Simulation summary

When trigonal MoF6 (space group P-31m, no. 162) (at 1.5 GPa) is calculated with LDA, the calculated band gap is 4.1 eV. We ran B3PW91 on monoclinic ordered Mg0.2Cd0.4Hg0.4Se (space group C2, no. 5) and found that its calculated band gap is 1.3 eV. We ran SevenNet-0 (machine-learned potential) on tetragonal FeCoIn (space group I4mm, no. 107) (remark: doubtful: it relaxed to a cell whose proportions differ from the given one's by over 8%; without LO-TO splitting) and found that its top optical phonon is 235 cm⁻¹. When rhombohedral SrPtCuZn (space group R3m, no. 160) is calculated with PET-OMat-S (machine-learned potential), the volume is 22 Å³ per atom. We ran HSE06 on KNaMgCdBi2 (space group Pmm2) and found that its calculated band gap is 0.2 eV. We ran PET-OMat-S (machine-learned potential) on cubic AgCr4MnSe8 (space group F-43m, no. 216) and found that its longitudinal speed of sound in a polycrystal is 4.218 km/s, its transverse speed of sound in a polycrystal is 2.019 km/s and its elastic Debye temperature is 242.3 K. When Ba3PtPd8 (space group R-3m) is calculated with HSE06, the calculated band gap is 0.0 eV. When tetragonal MgWO4 (space group I41/a, no. 88) is calculated with PET-OMat-S (machine-learned potential), the volume is 11 Å³ per atom. When MgWO4 (P2/c) is measured, the volume is 10.98 Å³/atom (diffraction).